Relaxed structures from a DFT study of interstitial Li in Sb2Se3 (Pnma)

They can include metastable forms and reference structures, such as a clean host or a free molecule. Learned potentials proposed many of the starting structures, and made any amorphous part.

A periodic cell (LiSb24Se36, charge +1), relaxed in r2SCAN+rVV10:
61
Lattice="0 0 -11.609 0 -11.9659 0 -12.0115 0 0" pbc="T T T"
Sb -4.114 -8.948 -11.23
Sb -4.231 -4.956 -11.183
Sb -4.233 -0.989 -11.185
Se -10.549 -9.029 -10.96
Se -10.488 -5.037 -10.934
Se -10.492 -1.042 -10.934
Se -6.484 -8.977 -10.16
Se -6.61 -4.986 -10.121
Se -6.611 -0.992 -10.12
Sb -11.71 -11.034 -9.562
Sb -11.707 -6.995 -9.563
Sb -11.667 -3.031 -9.577
Se -3.403 -10.964 -9.385
Se -3.405 -6.965 -9.381
Se -3.438 -2.98 -9.365
Li -8.763 -8.984 -9.225
Se -9.547 -11.005 -7.984
Se -9.543 -6.975 -7.986
Se -9.51 -3.007 -7.989
Sb -5.554 -10.94 -7.791
Sb -5.564 -6.945 -7.789
Sb -5.604 -2.96 -7.81
Se -0.661 -8.972 -7.232
Se -0.641 -4.989 -7.249
Se -0.639 -1.001 -7.241
Se -4.418 -8.934 -6.418
Se -4.43 -4.939 -6.422
Se -4.431 -0.972 -6.42
Sb -10.312 -8.992 -6.138
Sb -10.299 -4.933 -6.134
Sb -10.291 -1.077 -6.138
Sb -1.761 -10.971 -5.345
Sb -1.763 -6.95 -5.349
Sb -1.789 -2.981 -5.318
Se -7.517 -11.008 -5.216
Se -7.513 -7.016 -5.219
Se -7.532 -3.029 -5.201
Se -11.387 -10.981 -4.272
Se -11.387 -6.979 -4.278
Se -11.361 -3.001 -4.309
Sb -6.365 -9.006 -3.851
Sb -6.364 -5.016 -3.842
Sb -6.366 -1.025 -3.84
Se -2.537 -8.964 -3.543
Se -2.491 -4.96 -3.513
Se -2.489 -1.004 -3.517
Se -8.535 -8.981 -2.279
Se -8.528 -4.993 -2.258
Se -8.534 -1.005 -2.26
Sb -0.364 -8.941 -2.051
Sb -0.332 -4.956 -1.901
Sb -0.333 -0.963 -1.901
Se -5.32 -10.967 -1.53
Se -5.316 -6.981 -1.531
Se -5.349 -2.993 -1.51
Se -1.514 -10.918 -0.611
Se -1.519 -6.949 -0.615
Se -1.532 -2.952 -0.578
Sb -7.707 -10.998 -0.504
Sb -7.704 -6.98 -0.506
Sb -7.712 -3.004 -0.423

A periodic cell (LiSb24Se36, charge -1), relaxed in r2SCAN+rVV10 with forces of up to 0.10 eV/Å left:
61
Lattice="0 0 -11.609 0 -11.9659 0 -12.0115 0 0" pbc="T T T"
Sb -4.292 -4.905 -11.379
Sb -4.289 -1.143 -11.386
Sb -4.234 -8.988 -11.319
Se -10.274 -8.977 -11.192
Se -10.33 -1.204 -11.144
Se -10.383 -5.016 -10.973
Se -6.606 -9 -10.229
Se -6.626 -5.019 -10.203
Se -6.651 -1.034 -10.22
Sb -11.87 -10.605 -9.887
Sb -11.741 -7.295 -9.805
Sb -11.63 -3.021 -9.817
Se -3.49 -11.044 -9.502
Se -3.456 -6.965 -9.491
Se -3.476 -3.009 -9.488
Li -2.399 -9.038 -8.497
Se -9.601 -10.85 -8.084
Se -9.542 -7.072 -8.081
Se -9.514 -2.955 -8.06
Sb -5.622 -10.965 -7.885
Sb -5.603 -6.944 -7.887
Sb -5.624 -2.972 -7.877
Se -0.693 -5.008 -7.257
Se -0.708 -0.913 -7.225
Se -0.609 -8.891 -6.839
Se -4.347 -8.969 -6.586
Se -4.429 -4.954 -6.514
Se -4.431 -0.989 -6.522
Sb -10.3 -4.968 -6.325
Sb -10.297 -0.949 -6.328
Sb -10.09 -8.984 -6.248
Se -7.441 -11.033 -5.256
Se -7.447 -7.042 -5.274
Se -7.504 -3.041 -5.269
Sb -1.721 -2.92 -5.343
Sb -1.721 -10.953 -5.211
Sb -1.737 -6.873 -5.217
Se -11.322 -2.968 -4.362
Se -11.347 -10.991 -4.162
Se -11.372 -6.867 -4.133
Sb -6.309 -9.032 -3.854
Sb -6.346 -5.02 -3.908
Sb -6.288 -1.073 -3.909
Se -2.541 -8.926 -3.437
Se -2.467 -4.864 -3.421
Se -2.459 -1.016 -3.445
Se -8.482 -8.997 -2.352
Se -8.491 -1.025 -2.357
Se -8.542 -5.013 -2.348
Sb -0.266 -8.919 -2.09
Sb -0.217 -4.919 -1.973
Sb -0.196 -1.025 -1.924
Se -5.333 -10.991 -1.612
Se -5.338 -6.999 -1.606
Se -5.353 -3.023 -1.572
Se -1.428 -10.909 -0.631
Se -1.423 -6.938 -0.612
Sb -7.711 -11.01 -0.516
Sb -7.715 -6.979 -0.516
Sb -7.959 -2.987 -0.482
Se -1.491 -2.941 -0.532

A periodic cell (LiSb24Se36, charge +1), relaxed in r2SCAN+rVV10 with forces of up to 0.13 eV/Å left:
61
Lattice="0 0 -11.609 0 -11.9659 0 -12.0115 0 0" pbc="T T T"
Sb -4.375 -8.959 -11.277
Sb -4.341 -4.904 -11.288
Sb -4.346 -1.045 -11.283
Se -10.476 -9.017 -10.977
Se -10.489 -5.018 -10.959
Se -10.497 -1.046 -10.957
Se -6.729 -8.968 -10.167
Se -6.695 -4.975 -10.169
Se -6.7 -0.995 -10.165
Sb -11.653 -11.008 -9.61
Sb -11.641 -7.013 -9.607
Sb -11.698 -3.032 -9.574
Se -3.561 -11.004 -9.429
Se -3.554 -6.925 -9.436
Se -3.52 -2.981 -9.434
Li -2.738 -8.966 -8.304
Se -9.494 -10.99 -8.036
Se -9.49 -7 -8.033
Se -9.524 -3.013 -8.045
Sb -5.711 -10.955 -7.81
Sb -5.703 -6.916 -7.82
Sb -5.669 -2.951 -7.821
Se -0.654 -4.997 -7.279
Se -0.651 -0.997 -7.283
Se -0.551 -8.973 -7.202
Se -4.511 -8.929 -6.467
Se -4.502 -4.941 -6.463
Se -4.502 -0.957 -6.458
Sb -10.166 -9.015 -6.196
Sb -10.285 -5.009 -6.224
Sb -10.283 -1.039 -6.226
Sb -1.748 -2.982 -5.361
Sb -1.741 -10.968 -5.294
Sb -1.741 -6.954 -5.288
Se -7.554 -10.976 -5.212
Se -7.552 -7.019 -5.215
Se -7.587 -3.017 -5.235
Se -11.356 -10.978 -4.293
Se -11.357 -6.987 -4.284
Se -11.382 -2.998 -4.313
Sb -6.43 -5.008 -3.878
Sb -6.431 -1.022 -3.875
Sb -6.433 -8.994 -3.743
Se -2.524 -8.967 -3.517
Se -2.517 -4.969 -3.532
Se -2.516 -0.992 -3.536
Se -8.616 -8.975 -2.266
Se -8.601 -4.977 -2.294
Se -8.603 -1.008 -2.294
Sb -0.357 -8.947 -1.941
Sb -0.349 -4.961 -1.949
Sb -0.354 -0.968 -1.947
Se -5.444 -10.972 -1.544
Se -5.443 -6.973 -1.545
Se -5.426 -2.983 -1.523
Se -1.548 -10.936 -0.602
Se -1.548 -6.944 -0.607
Se -1.553 -2.956 -0.615
Sb -7.852 -3.002 -0.49
Sb -7.824 -10.993 -0.45
Sb -7.82 -6.971 -0.446

A periodic cell (LiSb24Se36, charge +1), relaxed in r2SCAN+rVV10:
61
Lattice="0 0 -11.609 0 -11.9659 0 -12.0115 0 0" pbc="T T T"
Sb -4.272 -4.979 -11.253
Sb -4.287 -8.971 -11.163
Sb -4.294 -0.989 -11.17
Se -10.476 -9.065 -10.913
Se -10.482 -5.017 -10.95
Se -10.479 -0.964 -10.911
Se -6.688 -5 -10.21
Se -6.662 -8.924 -10.087
Se -6.66 -1.071 -10.085
Li -8.237 -10.995 -9.863
Sb -11.796 -10.986 -9.621
Sb -11.654 -7.008 -9.58
Sb -11.656 -3.008 -9.579
Se -3.456 -10.973 -9.369
Se -3.499 -6.969 -9.406
Se -3.504 -3.005 -9.411
Se -9.506 -6.987 -8.006
Se -9.505 -2.983 -8.011
Se -9.7 -10.966 -7.902
Sb -5.604 -10.945 -7.774
Sb -5.654 -6.949 -7.809
Sb -5.653 -2.987 -7.807
Se -0.663 -4.972 -7.29
Se -0.683 -8.924 -7.221
Se -0.686 -1.011 -7.221
Se -4.45 -1 -6.452
Se -4.453 -8.912 -6.444
Se -4.445 -4.962 -6.446
Sb -10.292 -4.982 -6.244
Sb -10.332 -8.901 -6.128
Sb -10.331 -1.064 -6.137
Sb -1.758 -10.934 -5.352
Se -7.494 -11.024 -5.278
Sb -1.788 -6.931 -5.318
Sb -1.786 -2.978 -5.318
Se -7.545 -7 -5.229
Se -7.546 -3.068 -5.231
Se -11.402 -10.961 -4.274
Se -11.408 -6.935 -4.267
Se -11.408 -3.012 -4.261
Sb -6.314 -8.995 -3.956
Sb -6.314 -1.053 -3.956
Sb -6.363 -5.021 -3.852
Se -2.532 -8.941 -3.53
Se -2.557 -4.959 -3.491
Se -2.535 -0.976 -3.536
Se -8.579 -8.95 -2.457
Se -8.583 -1.06 -2.46
Se -8.55 -5.003 -2.282
Sb -0.369 -8.923 -1.968
Sb -0.373 -0.956 -1.977
Sb -0.396 -4.936 -1.919
Se -5.327 -10.983 -1.66
Se -5.382 -7.017 -1.532
Se -5.384 -2.981 -1.526
Sb -7.797 -10.993 -0.954
Se -1.554 -10.913 -0.619
Se -1.545 -6.942 -0.571
Se -1.546 -2.918 -0.572
Sb -7.752 -6.983 -0.469
Sb -7.762 -3.038 -0.475

A periodic cell (LiSb24Se36, charge -1), relaxed in r2SCAN+rVV10 with forces of up to 0.12 eV/Å left:
61
Lattice="0 0 -11.609 0 -11.9659 0 -12.0115 0 0" pbc="T T T"
Sb -4.236 -8.984 -11.089
Sb -4.245 -1.01 -11.107
Sb -4.259 -5.003 -11.003
Se -10.474 -9 -10.918
Se -10.574 -5.045 -10.879
Se -10.478 -1.091 -10.922
Se -6.641 -8.977 -10.074
Se -6.641 -1.056 -10.073
Se -6.641 -5.005 -9.956
Sb -11.603 -11.028 -9.612
Sb -11.728 -7.04 -9.491
Sb -11.727 -3.046 -9.496
Se -3.474 -10.992 -9.321
Se -3.45 -7.02 -9.258
Se -3.448 -3.005 -9.266
Se -9.455 -11.001 -8.018
Se -9.516 -7.002 -7.998
Se -9.51 -3.036 -8.008
Sb -5.605 -10.972 -7.654
Sb -5.685 -7.01 -7.748
Sb -5.657 -2.964 -7.746
Se -0.693 -9.024 -7.277
Se -0.821 -5.011 -7.348
Se -0.688 -0.998 -7.281
Se -4.38 -9 -6.388
Se -4.379 -0.993 -6.384
Se -4.671 -5.002 -6.305
Sb -10.284 -8.99 -6.216
Sb -10.282 -1.05 -6.228
Sb -10.234 -5.021 -6.128
Sb -1.706 -6.982 -5.452
Se -7.602 -7.63 -5.405
Sb -1.702 -3.01 -5.439
Se -7.633 -2.461 -5.372
Sb -1.734 -10.974 -5.239
Se -7.433 -11.029 -5.051
Sb -7.466 -5.04 -4.479
Se -11.366 -6.997 -4.299
Se -11.359 -3.024 -4.298
Se -11.361 -10.994 -4.197
Sb -6.24 -9.076 -3.788
Sb -6.266 -1.017 -3.758
Se -2.456 -4.999 -3.58
Se -2.487 -8.968 -3.505
Se -2.483 -1.036 -3.503
Li -4.95 -5.04 -3.021
Se -8.454 -9.018 -2.198
Se -8.847 -5.018 -2.153
Se -8.476 -1.03 -2.173
Sb -0.334 -8.953 -1.953
Sb -0.324 -0.998 -1.964
Sb -0.351 -4.983 -1.83
Se -5.357 -6.955 -1.423
Se -5.378 -3.079 -1.442
Se -5.334 -11.001 -1.348
Se -1.487 -10.957 -0.587
Se -1.581 -6.977 -0.577
Se -1.561 -2.973 -0.578
Sb -7.765 -7.03 -0.451
Sb -7.773 -3.058 -0.438
Sb -7.724 -11.026 -0.319

A periodic cell (LiSb24Se36, charge -1), relaxed in r2SCAN+rVV10 with forces of up to 0.19 eV/Å left:
61
Lattice="0 0 -11.609 0 -11.9659 0 -12.0115 0 0" pbc="T T T"
Sb -4.333 -8.936 -11.217
Sb -4.365 -5.027 -11.192
Sb -4.278 -0.968 -11.192
Se -10.552 -9.041 -10.954
Se -10.674 -5.082 -10.859
Se -10.537 -1.092 -10.941
Se -6.666 -9.019 -10.072
Se -6.647 -0.963 -10.096
Se -6.692 -5.018 -10.013
Sb -11.701 -11.045 -9.567
Sb -11.884 -7.143 -9.536
Sb -11.845 -2.988 -9.528
Se -3.467 -10.992 -9.374
Se -3.49 -7.02 -9.358
Se -3.475 -2.957 -9.403
Se -9.516 -11.028 -8.066
Se -9.631 -7.029 -8.114
Se -9.607 -3.06 -8.09
Sb -5.689 -2.933 -7.964
Sb -5.728 -7.079 -7.854
Sb -5.648 -10.946 -7.833
Se -0.679 -9.055 -7.29
Se -0.703 -5.042 -7.3
Se -0.661 -1.029 -7.281
Se -4.369 -4.942 -6.663
Se -4.475 -0.975 -6.454
Se -4.445 -8.992 -6.433
Sb -10.241 -9 -6.251
Sb -10.338 -5.05 -6.278
Sb -10.289 -1.082 -6.223
Se -7.612 -7.307 -5.52
Sb -1.77 -7.07 -5.352
Sb -1.736 -11.008 -5.292
Se -7.533 -2.981 -5.338
Se -7.537 -11.054 -5.213
Sb -1.799 -3.032 -5.246
Se -11.378 -7.036 -4.351
Se -11.346 -11.03 -4.283
Se -11.354 -3.046 -4.32
Li -7.782 -5.281 -4.237
Sb -5.162 -4.222 -4.212
Sb -6.145 -1.17 -4.081
Sb -6.388 -9.013 -4.027
Se -2.488 -9.023 -3.518
Se -2.455 -5.058 -3.541
Se -2.468 -1.03 -3.48
Se -8.564 -8.971 -2.318
Se -8.496 -1.082 -2.316
Se -8.783 -5.012 -2.068
Sb -0.292 -8.984 -1.93
Sb -0.253 -1.002 -1.926
Sb -0.13 -5 -1.645
Se -5.36 -10.967 -1.526
Se -5.432 -6.962 -1.433
Se -5.435 -3.053 -1.371
Sb -7.768 -11.037 -0.593
Se -1.525 -10.977 -0.649
Se -1.579 -6.997 -0.634
Se -1.552 -2.984 -0.627
Sb -7.843 -7.034 -0.466
Sb -7.883 -3.014 -0.493

A periodic cell (LiSb24Se36, charge +1), relaxed in r2SCAN+rVV10:
61
Lattice="0 0 -11.609 0 -11.9659 0 -12.0115 0 0" pbc="T T T"
Sb -4.096 -8.874 -11.204
Sb -4.195 -4.879 -11.214
Sb -4.223 -0.901 -11.196
Se -10.56 -9.123 -11
Se -10.446 -5.107 -10.966
Se -10.466 -1.103 -10.962
Se -6.593 -4.893 -10.161
Se -6.423 -8.722 -10.077
Se -6.596 -0.907 -10.129
Sb -11.743 -11.127 -9.61
Li -8.586 -9.698 -9.63
Sb -11.66 -7.081 -9.586
Sb -11.641 -3.112 -9.632
Se -3.381 -10.895 -9.379
Se -3.35 -6.858 -9.382
Se -3.408 -2.903 -9.388
Se -9.47 -7.128 -8.065
Se -9.6 -11.126 -7.975
Se -9.482 -3.099 -8.033
Sb -5.582 -2.894 -7.851
Sb -5.555 -10.856 -7.82
Sb -5.537 -6.862 -7.824
Se -0.642 -9.048 -7.275
Se -0.606 -5.09 -7.301
Se -0.63 -1.105 -7.258
Se -4.429 -0.891 -6.45
Se -4.406 -8.856 -6.443
Se -4.401 -4.831 -6.42
Sb -10.239 -5.117 -6.252
Sb -10.288 -9.104 -6.189
Sb -10.29 -1.242 -6.136
Sb -1.725 -11.075 -5.377
Sb -1.73 -7.042 -5.376
Se -7.498 -10.929 -5.252
Sb -1.748 -3.1 -5.332
Se -7.497 -6.921 -5.225
Se -7.516 -2.943 -5.199
Se -11.363 -11.063 -4.291
Se -11.358 -7.065 -4.308
Se -11.327 -3.12 -4.318
Sb -6.327 -8.923 -3.903
Sb -6.312 -4.937 -3.861
Sb -6.299 -0.95 -3.926
Se -2.511 -9.042 -3.577
Se -2.47 -1.094 -3.552
Se -2.467 -5.053 -3.524
Se -8.514 -8.907 -2.328
Se -8.489 -4.912 -2.266
Se -8.499 -0.915 -2.31
Sb -0.345 -9.024 -2.082
Sb -0.31 -1.047 -1.958
Sb -0.305 -5.044 -1.933
Se -5.271 -10.859 -1.538
Se -5.278 -6.908 -1.542
Se -5.307 -2.901 -1.527
Se -1.511 -11.012 -0.66
Sb -7.698 -10.931 -0.665
Se -1.492 -7.029 -0.636
Se -1.501 -3.035 -0.612
Sb -7.663 -6.88 -0.509
Sb -7.67 -2.929 -0.439

A periodic cell (LiSb24Se36, charge +1), relaxed in r2SCAN+rVV10 with forces of up to 0.11 eV/Å left:
61
Lattice="0 0 -11.609 0 -11.9659 0 -12.0115 0 0" pbc="T T T"
Sb -4.245 -8.991 -11.105
Sb -4.263 -4.982 -11.125
Sb -4.25 -0.97 -11.117
Se -10.522 -9.039 -11.014
Se -10.562 -5.037 -11.04
Se -10.521 -1.028 -11.014
Se -6.629 -9.007 -10.043
Se -6.631 -4.992 -10.037
Se -6.629 -0.984 -10.042
Sb -11.742 -11.007 -9.678
Sb -11.772 -7.036 -9.731
Sb -11.765 -3.015 -9.731
Se -3.436 -10.97 -9.278
Se -3.452 -6.991 -9.31
Se -3.461 -2.985 -9.314
Se -9.516 -7.034 -8.213
Se -9.517 -2.989 -8.212
Se -9.548 -10.996 -8.105
Sb -5.627 -6.97 -7.763
Sb -5.632 -2.974 -7.768
Sb -5.616 -10.949 -7.722
Se -0.684 -4.995 -7.409
Se -0.658 -8.968 -7.313
Se -0.667 -1.015 -7.319
Sb -10.243 -5.018 -6.651
Se -4.483 -8.944 -6.352
Se -4.477 -4.965 -6.39
Se -4.491 -0.992 -6.357
Sb -10.274 -9.03 -6.299
Sb -10.291 -1.009 -6.293
Sb -1.753 -10.946 -5.423
Sb -1.748 -6.967 -5.37
Sb -1.781 -2.965 -5.372
Se -7.572 -11.012 -5.144
Se -7.576 -6.989 -5.125
Se -7.597 -3.08 -5.113
Se -11.358 -10.979 -4.385
Se -11.383 -7.069 -4.326
Se -11.412 -2.898 -4.324
Sb -6.405 -9.009 -3.785
Li -10.065 -4.953 -3.837
Sb -6.307 -5.029 -3.817
Sb -6.416 -1.049 -3.78
Se -2.506 -8.972 -3.592
Se -2.544 -4.978 -3.567
Se -2.521 -0.981 -3.591
Se -8.556 -8.983 -2.186
Se -8.566 -1.019 -2.187
Se -8.383 -5.004 -2.085
Sb -0.341 -8.965 -2.025
Sb -0.351 -0.955 -2.032
Sb -0.448 -4.96 -1.933
Se -5.37 -10.977 -1.46
Se -5.346 -7.019 -1.407
Se -5.35 -2.969 -1.404
Se -1.572 -10.937 -0.668
Se -1.59 -6.984 -0.653
Se -1.587 -2.926 -0.65
Sb -7.76 -10.99 -0.425
Sb -7.707 -7.063 -0.31
Sb -7.711 -2.946 -0.305

A periodic cell (LiSb24Se36, charge -1), relaxed in r2SCAN+rVV10 with forces of up to 0.11 eV/Å left:
61
Lattice="0 0 -11.609 0 -11.9659 0 -12.0115 0 0" pbc="T T T"
Sb -4.338 -8.931 -11.154
Sb -4.336 -5.014 -11.159
Se -10.331 -0.996 -11.223
Se -10.376 -5.133 -11.134
Sb -4.212 -0.991 -11.103
Se -10.386 -8.939 -11.041
Se -6.691 -8.99 -10.059
Se -6.693 -4.987 -10.063
Sb -0.131 -2.516 -10.103
Se -6.624 -1.007 -10.102
Sb -0.142 -11.46 -10.047
Sb -11.573 -7.002 -9.792
Se -3.462 -6.976 -9.361
Se -3.462 -3.006 -9.351
Se -3.464 -10.962 -9.341
Se -9.557 -11.047 -8.132
Se -9.466 -6.971 -8.098
Se -9.577 -2.966 -8.142
Sb -5.615 -6.954 -7.754
Sb -5.659 -10.93 -7.731
Sb -5.658 -2.98 -7.741
Se -0.618 -8.972 -7.29
Se -0.648 -4.967 -7.265
Se -0.608 -1.012 -7.128
Sb -10.19 -9.098 -6.401
Se -4.426 -8.939 -6.412
Se -4.426 -4.954 -6.418
Sb -10.207 -4.925 -6.396
Sb -10.073 -1.033 -6.383
Se -4.433 -0.972 -6.425
Sb -1.662 -11.001 -5.471
Sb -1.683 -2.962 -5.463
Sb -1.632 -6.985 -5.449
Se -7.467 -11.003 -5.164
Se -7.516 -7.016 -5.169
Se -7.467 -3.043 -5.167
Se -11.34 -10.933 -4.296
Se -11.368 -3.02 -4.258
Se -11.342 -6.971 -4.241
Sb -6.294 -1.04 -3.816
Sb -6.357 -8.97 -3.745
Sb -6.35 -5.061 -3.743
Se -2.498 -0.973 -3.61
Se -2.434 -9.015 -3.534
Se -2.454 -4.951 -3.541
Li -3.252 -6.973 -2.365
Se -8.58 -9.007 -2.264
Se -8.562 -4.983 -2.263
Se -8.48 -1.012 -2.275
Sb -0.252 -0.978 -2.261
Sb -0.194 -5.009 -2.115
Sb -0.201 -8.923 -2.048
Se -5.339 -10.968 -1.501
Se -5.351 -3.004 -1.492
Se -5.508 -6.994 -1.431
Se -1.517 -2.905 -0.777
Se -1.516 -10.997 -0.734
Se -1.446 -6.968 -0.636
Sb -7.711 -10.996 -0.438
Sb -7.724 -3.021 -0.42
Sb -8.205 -7.014 -0.329

A periodic cell (LiSb24Se36, charge -1), relaxed in r2SCAN+rVV10:
61
Lattice="0 0 -11.609 0 -11.9659 0 -12.0115 0 0" pbc="T T T"
Sb -4.25 -0.979 -11.252
Sb -4.194 -8.993 -11.223
Sb -4.254 -4.976 -11.24
Se -10.458 -8.883 -10.975
Se -10.444 -4.963 -10.905
Se -10.344 -0.997 -10.744
Se -6.628 -8.94 -10.162
Se -6.629 -4.992 -10.178
Se -6.624 -0.99 -10.193
Sb -11.751 -10.845 -9.537
Sb -11.712 -6.939 -9.547
Se -3.518 -10.948 -9.386
Se -3.448 -6.949 -9.387
Sb -11.74 -2.97 -9.358
Se -3.48 -2.974 -9.416
Se -9.503 -10.876 -8.086
Se -9.489 -6.93 -8.069
Se -9.492 -2.982 -8.024
Sb -5.754 -10.868 -7.93
Sb -5.64 -6.936 -7.904
Sb -5.696 -2.981 -7.922
Se -0.651 -8.903 -7.382
Se -0.625 -4.952 -7.373
Se -0.644 -0.918 -7.446
Se -4.564 -0.949 -6.564
Se -4.512 -8.946 -6.51
Se -4.499 -4.928 -6.513
Sb -10.32 -8.888 -6.268
Sb -10.301 -4.961 -6.214
Sb -10.343 -0.91 -6.228
Se -7.554 -10.996 -5.253
Sb -1.886 -10.851 -5.328
Se -7.524 -7.008 -5.225
Sb -1.812 -6.857 -5.187
Se -7.533 -3.025 -5.249
Sb -1.901 -2.916 -5.243
Se -11.418 -2.894 -4.473
Se -11.451 -10.939 -4.422
Se -11.373 -6.925 -4.351
Sb -6.204 -1.023 -4.125
Sb -6.324 -9.003 -3.911
Sb -6.276 -5.026 -3.935
Se -2.671 -0.917 -3.636
Se -2.512 -8.915 -3.497
Se -2.467 -4.869 -3.482
Li -0.847 -11.861 -2.442
Se -8.485 -4.971 -2.358
Se -8.513 -8.979 -2.331
Se -8.427 -0.972 -2.342
Sb -0.26 -8.794 -1.619
Se -5.326 -6.971 -1.602
Sb -11.986 -4.744 -1.578
Se -5.317 -2.972 -1.564
Se -5.313 -10.939 -1.543
Sb -11.23 -1.768 -1.494
Se -1.556 -6.819 -0.568
Sb -7.74 -2.987 -0.594
Se -1.512 -2.914 -0.569
Sb -7.717 -10.957 -0.521
Sb -7.709 -6.986 -0.548
Se -1.556 -10.67 -0.434

A periodic cell (LiSb48Se72, charge -1), relaxed in r2SCAN+rVV10:
121
Lattice="0 11.9659 11.609 0 11.9659 -11.609 -12.0115 0 11.609" pbc="T T T"
Se -0.592 14.967 -7.29
Se -0.642 10.926 -7.23
Sb -1.723 8.924 -5.268
Sb -1.709 12.886 -5.321
Sb -6.353 10.948 -3.739
Se -2.508 14.966 -3.552
Se -2.479 11.027 -3.462
Se -2.574 7.089 -3.363
Se -8.552 10.959 -2.207
Sb -0.258 14.969 -2.209
Sb -0.327 6.947 -1.959
Sb -0.393 2.998 -1.864
Sb -0.246 10.932 -1.87
Sb -0.24 19.005 -1.866
Se -5.406 12.943 -1.463
Se -5.406 16.989 -1.472
Se -5.386 8.941 -1.438
Se -1.498 13.068 -0.651
Se -1.504 16.871 -0.654
Se -1.516 5.072 -0.467
Se -1.542 9.096 -0.505
Se -1.554 20.826 -0.493
Sb -7.853 8.877 -0.395
Sb -7.788 12.926 -0.392
Sb -4.333 10.789 0.338
Sb -4.321 19.143 0.341
Sb -4.302 14.965 0.421
Sb -4.261 6.912 0.508
Se -10.447 10.954 0.718
Se -6.684 6.945 1.514
Se -6.657 10.956 1.539
Se -6.652 14.967 1.535
Sb -0.028 13.436 1.64
Sb -0.063 16.524 1.652
Sb -11.651 12.963 2.075
Se -3.496 12.938 2.207
Se -3.494 17.009 2.202
Se -3.532 4.97 2.329
Se -3.516 8.938 2.268
Se -3.507 20.991 2.268
Li -2.501 14.976 3.299
Se -9.522 8.841 3.598
Se -9.454 12.916 3.608
Se -9.452 17.018 3.611
Sb -5.642 12.955 3.79
Sb -5.64 17.004 3.795
Sb -5.709 4.994 3.94
Sb -5.677 8.977 3.853
Sb -5.669 20.981 3.858
Se -0.646 7.04 4.383
Se -0.74 11.082 4.495
Se -0.739 18.854 4.504
Se -0.608 14.952 4.874
Se -4.419 14.977 5.14
Se -4.476 3.005 5.244
Se -4.48 6.982 5.224
Se -4.459 10.962 5.176
Se -4.452 18.993 5.182
Se -4.475 22.966 5.233
Sb -10.296 6.892 5.336
Sb -10.25 10.868 5.353
Sb -10.245 14.968 5.389
Sb -10.253 19.064 5.352
Sb -1.716 5.077 6.296
Sb -1.727 9.042 6.337
Se -7.493 12.972 6.442
Se -7.485 16.946 6.435
Se -7.518 0.984 6.513
Se -7.517 4.995 6.512
Se -7.531 8.977 6.46
Sb -1.788 12.973 6.519
Sb -1.773 16.96 6.509
Se -7.529 20.937 6.464
Se -11.328 12.973 7.322
Se -11.331 16.96 7.327
Se -11.353 8.963 7.384
Se -11.451 5.021 7.67
Sb -6.326 10.969 7.764
Sb -6.323 14.949 7.841
Sb -6.319 18.937 7.753
Sb -6.359 2.99 7.884
Sb -6.354 6.999 7.869
Se -2.483 6.943 8.146
Se -2.589 10.874 8.25
Se -2.635 14.968 8.321
Se -8.492 14.965 9.339
Se -8.49 18.939 9.348
Se -8.551 2.996 9.419
Se -8.554 7.003 9.4
Se -8.491 10.978 9.353
Sb -0.34 11.014 9.65
Se -5.351 12.987 10.139
Se -5.345 16.935 10.142
Se -5.398 9.028 10.155
Se -1.524 12.902 11.14
Sb -7.783 5.016 11.208
Sb -7.84 9.055 11.214
Sb -7.724 12.971 11.2
Sb -7.726 16.94 11.197
Sb -4.251 11.062 12.126
Se -10.323 15 12.066
Sb -4.25 14.971 12.086
Se -10.401 19.063 12.13
Se -10.424 10.893 12.151
Se -10.463 2.999 12.348
Se -10.447 7.021 12.336
Se -6.648 7.015 13.138
Se -6.675 11.013 13.124
Se -6.66 14.958 13.097
Sb -11.697 20.862 13.441
Sb -11.712 9.083 13.452
Sb -11.648 5.022 13.681
Se -3.527 12.992 13.941
Se -9.585 13.052 15.134
Se -9.599 16.886 15.136
Se -9.53 9.125 15.205
Sb -5.708 12.989 15.55
Sb -10.299 11.08 16.938
Sb -10.015 14.97 16.873
Se -11.36 9.005 18.99
Se -11.462 12.933 19.286
